When trigonal MgCd2SeTe2 (space group P3m1) (uniaxial [1-100] strain of -2.4%) is calculated with PBEsol, the lattice parameter along the a axis is 4.406 Å, the c lattice constant is 10.98 Å, the mass per unit volume is 5.154 g/cc, the mean nearest-neighbour (NN) spacing is 2.705 Å, the longest Se bond length in the first coordination shell is 2.653 Å and the average lateral strain is 0.861 %.

We ran PBEsol on orthorhombic La2HgPbSi2 (space group Imm2) and found that its lattice parameter along the a axis is 4.378 Å, its b is 4.565 Å, its c lattice constant is 15.15 Å, its mass per unit volume is 8.133 g/cc and its mean nearest-neighbour (NN) spacing is 2.793 Å.

We ran PBE on tetragonal Ho2MnSe4 (space group I-42d) and found that its lattice parameter along the a axis is 9.573 Å and its c lattice constant is 8.404 Å.

When Ta2CO (space group P-6m2) (at 15 GPa) is calculated with PBEsol, the lattice parameter along the a axis is 2.911 Å, the c lattice constant is 5.777 Å, the mass per unit volume is 15.27 g/cc, the mean nearest-neighbour (NN) spacing is 2.201 Å and the average Ta-site bond length (6 nearest neighbors) is 2.216 Å.

We ran PBEsol on cubic Ti3AlN (space group Pm-3m) (at 3 GPa) and found that its lattice parameter along the a axis is 4.064 Å, its mass per unit volume is 4.566 g/cc, its mean nearest-neighbour (NN) spacing is 2.201 Å, its shortest Al–X distance (X in the first shell) is 2.874 Å, its longest Al bond length in the first coordination shell is 2.874 Å and its ΔV/V is -1.657 %. Experimentally, Ti3AlN (cubic antiperovskite, Pm-3m) at ambient pressure has a = 4.11 Å.

We ran PBEsol on hexagonal SnC (tin carbide) (space group P6_3mc) and found that its lattice parameter along the a axis is 3.556 Å, its c lattice constant is 11.63 Å, its mass per unit volume is 6.817 g/cc and its mean nearest-neighbour (NN) spacing is 2.177 Å.

When DyMn3P3 (space group Pnma) is calculated with PBE, the lattice parameter along the a axis is 11.07 Å, the b is 3.704 Å and the c lattice constant is 10.91 Å.

We ran rev-vdW-DF2 on Si3C2Ge (space group P3m1) (at 1 GPa) and found that its lattice parameter along the a axis is 3.023 Å, its c lattice constant is 20.91 Å, its mass per unit volume is 3.632 g/cc, its mean nearest-neighbour (NN) spacing is 1.976 Å, its shortest Si–X distance (X in the first shell) is 1.859 Å and its longest Si bond length in the first coordination shell is 1.901 Å.

When CoNiCu (space group Imm2) (+1.5% biaxial strain in the (100) plane) is calculated with PBEsol, the lattice parameter along the a axis is 2.435 Å, the b is 3.573 Å, the c lattice constant is 7.524 Å, the mass per unit volume is 9.192 g/cc, the mean nearest-neighbour (NN) spacing is 2.435 Å and the shortest Cu–X distance (X in the first shell) is 2.435 Å.

When SnSi3C2Ge2 (space group Cmm2) (at 5 GPa) is calculated with r2SCAN, the lattice parameter along the a axis is 6.241 Å, the b is 7.646 Å, the c lattice constant is 5.232 Å, the mass per unit volume is 4.952 g/cc and the mean nearest-neighbour (NN) spacing is 2.056 Å.

When trigonal ordered In0.5Al0.5N (space group P3m1) (uniaxial [1-100] strain of +1.5%) is calculated with PBEsol, the lattice parameter along the a axis is 3.337 Å, the c lattice constant is 5.426 Å, the mass per unit volume is 5.443 g/cc, the mean nearest-neighbour (NN) spacing is 1.954 Å, the shortest Al–X distance (X in the first shell) is 1.869 Å and the longest Al bond length in the first coordination shell is 2.002 Å.

We ran PBEsol on delta-Pd2Al3 (space group P-3m1) and found that its lattice parameter along the a axis is 4.200 Å, its c lattice constant is 5.164 Å, its mass per unit volume is 6.183 g/cc, its mean nearest-neighbour (NN) spacing is 2.532 Å, its shortest Pd–X distance (X in the first shell) is 2.526 Å and its longest Pd bond length in the first coordination shell is 2.911 Å. Measurements on it find a = 4.21, c = 5.15 Å and a density of 6.132 g/cm³ (X-ray).

We ran PBEsol on a sheet of Bi4Sb2Te9 and found that its lattice parameter along the a axis is 4.306 Å, its b is 22.41 Å, its mean nearest-neighbour (NN) spacing is 3.039 Å, its z_max − z_min of the atomic positions is 7.504 Å, its shortest Te–X distance (X in the first shell) is 2.964 Å and its longest Te bond length in the first coordination shell is 3.232 Å.

We ran rev-vdW-DF2 on rhombohedral BePbSTe (space group R3m) (uniaxial [11-20] strain of -1.2%) and found that its lattice parameter along the a axis is 3.438 Å, its c lattice constant is 27.50 Å, its mass per unit volume is 6.739 g/cc, its mean nearest-neighbour (NN) spacing is 2.371 Å, its shortest Pb–X distance (X in the first shell) is 2.820 Å and its longest Pb bond length in the first coordination shell is 2.820 Å.

When tetragonal ordered Hf0.5Zr0.25Ti0.25O2 (space group P-42m) is calculated with PBE, the lattice parameter along the a axis is 5.079 Å, the c lattice constant is 5.092 Å, the mass per unit volume is 7.890 g/cc, the mean nearest-neighbour (NN) spacing is 2.005 Å, the shortest Zr–X distance (X in the first shell) is 2.119 Å and the longest Zr bond length in the first coordination shell is 2.334 Å.

We ran PBE on orthorhombic Er3Mn4Al4 (space group Immm) and found that its lattice parameter along the a axis is 4.527 Å, its b is 6.275 Å and its c lattice constant is 14.13 Å.

When NaAuCl2 (space group Amm2) (at 2 GPa) is calculated with PBEsol (remark: doubtful), the lattice parameter along the a axis is 3.939 Å, the c lattice constant is 11.40 Å and the longest Na bond length in the first coordination shell is 3.096 Å.

When hexagonal vanadium disilicide is calculated with PBE, the lattice parameter along the a axis is 4.567 Å, the c lattice constant is 6.363 Å, the mass per unit volume is 4.642 g/cc, the mean nearest-neighbour (NN) spacing is 2.489 Å and the shortest V–X distance (X any atom) is 2.506 Å. Measurements on VSi2 (P6222) find a = 4.562 Å (hexagonal) and a density of 4.7 g/cm³ (hexagonal).

We ran PBE+D3(BJ) on trigonal ordered GaSe0.75S0.25 (space group P3m1) and found that its lattice parameter along the a axis is 3.737 Å, its c lattice constant is 15.85 Å, its mass per unit volume is 4.745 g/cc and its mean nearest-neighbour (NN) spacing is 2.445 Å.

When HgSiSb2 (space group R3m) (at 1.5 GPa) is calculated with PBE, the lattice parameter along the a axis is 4.457 Å, the c lattice constant is 21.76 Å, the mass per unit volume is 6.286 g/cc, the mean nearest-neighbour (NN) spacing is 2.647 Å, the shortest Sb–X distance (X in the first shell) is 2.558 Å and the longest Sb bond length in the first coordination shell is 2.831 Å.

We ran PBE+D3(BJ) on trigonal TiVCl6 (space group P-31m) (uniaxial [0001] strain of -0.8%) and found that its lattice parameter along the a axis is 6.145 Å, its c lattice constant is 5.705 Å, its mass per unit volume is 2.772 g/cc, its mean nearest-neighbour (NN) spacing is 2.376 Å, its shortest Ti–X distance (X in the first shell) is 2.374 Å and its longest Ti bond length in the first coordination shell is 2.374 Å.

When AlBN2 (space group P-3m1) (at 2 GPa) is calculated with PBE+D3(BJ), the lattice parameter along the a axis is 2.860 Å, the c lattice constant is 12.94 Å, the mass per unit volume is 2.384 g/cc, the mean nearest-neighbour (NN) spacing is 1.651 Å, the shortest Al–X distance (X in the first shell) is 1.651 Å and the longest Al bond length in the first coordination shell is 1.651 Å.

We ran PBEsol on hexagonal LuNi5 (space group P6/mmm) (ε_biax = +2.4% in the (11-20) plane) and found that its lattice parameter along the a axis is 4.825 Å, its c lattice constant is 3.991 Å, its mass per unit volume is 9.879 g/cc, its mean nearest-neighbour (NN) spacing is 2.441 Å, its shortest Ni–X distance (X in the first shell) is 2.337 Å and its longest Ni bond length in the first coordination shell is 2.450 Å. Experiment gives unstrained LuNi5 (P6/mmm) a = 4.834, c = 3.969 Å (diffraction).

When orthorhombic PdNi6AgIn4 (space group Pmm2) (ε_biax = +0.75% in the (001) plane) is calculated with PBE, the lattice parameter along the a axis is 4.465 Å, the b is 5.224 Å, the c lattice constant is 8.810 Å, the mass per unit volume is 8.287 g/cc, the mean nearest-neighbour (NN) spacing is 2.570 Å and the shortest In–X distance (X in the first shell) is 2.579 Å.